Computed values

Within r2SCAN, the (11-21) surface of HfNiGa in P-62m (no spin) is found to have a surface energy of 2.0 J/m2.

The (21-31) surface of Ti2SnO6 in P-31m was studied in r2SCAN+U+rVV10, where its surface energy equals 1.4 J/m2.

Fe1 Mn23 O32 in P-1, #2 was studied in r2SCAN+U, where its highest magnetic moment on any atom equals 4.03 Bohr magnetons, its magnetization equals 0.35 T and its E(lowest non-FM order) − E(FM) equals -50 meV per magnetic atom.

Within r2SCAN, a (101) slab of Co5 Fe1 Ga2 in I4/mmm, #139 is found to have a work function φ of 4.3 eV.

Within r2SCAN, a (201) slab of Ni1 Sc1 Sn1 in Pnma, #62 (NSP calculation) is found to have a work function φ of 3.9 eV.

Within PBEsol, C1 Mn3 Nb3 in Fd-3m, #227 is found to have a rigidity modulus of 133 GPa and a tensile modulus of 339 GPa.

Within r2SCAN+rVV10, La3SiI3 in I4132 is found to have a formation energy per atom of -1.5 eV/atom.

Within r2SCAN, Ir2O5 in C2/c is found to have a formation energy per atom of -0.8 eV/atom.

H10 Mg3 Sr2 in C2/m, #12 was studied in r2SCAN, where its formation energy per atom equals -0.4 eV/atom.

Within r2SCAN, Fe6 Ga6 Hf1 in Immm, #71 is found to have a density of 8.60 g/cc, a formation energy ΔE_cp relative to the most competing phases of -34 meV atom⁻¹, a cohesion energy of 4.20 eV/atom and a DOS(E_F) of 0.37 per eV per atom.

A (123) slab of Ga8 Ni3 Y3 in Immm, #71 (NSP calculation) was studied in r2SCAN, where its surface energy equals 1.3 J/m2.

Within r2SCAN, Co3 Fe3 Si2 in R3m, #160 is found to have a rigidity modulus of 126 GPa and a tensile modulus of 322 GPa.

Within r2SCAN, the (110) surface of BeSiP2 in I-42d is found to have a surface energy of 1.2 J/m2.

Within AFQMC on cohesion (against r2SCAN), cubic antiperovskite Ca₃BiN is found to have a cohesive energy correction ΔE_coh from AFQMC of -0.19 eV/atom.

A (100) slab of Ag2 Cu1 Ta1 Te4 in P-42m, #111 was studied in r2SCAN+rVV10, where its surface energy equals 0.4 J/m2.

Cu6I5Br in Cm was studied in HSE06, where its calculated bandgap equals 2.6 eV.

Within r2SCAN, the (112) surface of MnCo5Ga2 in P4/mmm is found to have a work function φ of 4.6 eV.

Within r2SCAN, the (10-13) surface of Hf4GaN2 in P63/mmc is found to have a work function φ of 3.9 eV.

Within r2SCAN, As2 Au3 Cs3 in R-3m, #166 is found to have a formation energy per atom of -0.6 eV/atom.

A (100) slab of As5 Co1 Ti10 in I422, #97 was studied in r2SCAN, where its work function φ equals 4.0 eV.

Within r2SCAN, Br3 Ca1 Na1 in R-3, #148 is found to have a formation energy per atom of -2.1 eV/atom.

B1 calcium sulfide was studied in AFQMC on cohesion (against r2SCAN), where its cohesive energy correction ΔE_coh from AFQMC equals -0.07 eV/atom.

As4 Sr3 in Fdd2, #43 was studied in r2SCAN+rVV10, where its magnetic moment equals 0.0 μ_B/atom.

Within AFQMC on the volume (with the RPA's size correction), magnesium orthosilicate in P-3m1, #164 is found to have an AFQMC bulk modulus of 120.6 GPa, a V_AFQMC of 10.49 Å³/atom and an AFQMC volume correction of 0.7 %. Experimentally, Mg2SiO4 (Pnma) has a volume of 10.36 Å³/atom (295 K, diffraction). Experimentally, Mg2SiO4 (orthorhombic) has a bulk modulus of 128 GPa (single crystal, adiabatic, ultrasonic).

Mo1 Nb3 Se8 in Pm, #6 was studied in rev-vdW-DF2, where its magnetic moment equals 0.0 μ_B/atom.

8H-SiC in P63mc was studied in derived from r2SCAN and from diffusion Monte Carlo on cohesion (with LDA's fixed nodes), where its cohesive energy per unit volume from diffusion Monte Carlo equals 0.629 eV/Å³.

Within HSE06, CoAl2F9 in P-3m1 is found to have a calculated E_g (direct) of 4.06 eV, a density of 3.18 g/cc and a formation energy ΔE_cp relative to the most competing phases of 21 meV atom⁻¹.

The (131) surface of Sc4SiS2 in Cmcm was studied in r2SCAN, where its surface energy equals 1.1 J/m2.

Within r2SCAN, Hf3MnN in Cmcm is found to have a highest magnetic moment on any atom of 3.44 Bohr magnetons, a magnetization of 0.00 T, an unsigned degree of spin polarisation at E_F of 0.00 % and an E(lowest non-FM order) − E(FM) of -55 meV per magnetic atom.

defect chalcopyrite zinc gallium selenide was studied in the RPA on formation and cohesion (on r2SCAN's orbitals), where its RPA atomization energy per atom equals 3.09 eV/atom and its formation energy in the random phase approximation equals -0.80 eV/atom.

Within HSE06, Pm1 S3 Tl3 in P2₁/m, #11 (remark: 4f levels left out) is found to have a calculated E_g (direct) of 2.16 eV and a calculated electronic band gap E_g with SOC included of 1.58 eV.

A (100) slab of Co2 Sn2 Th1 in P4/nmm, #129 was studied in r2SCAN, where its work function φ equals 4.2 eV.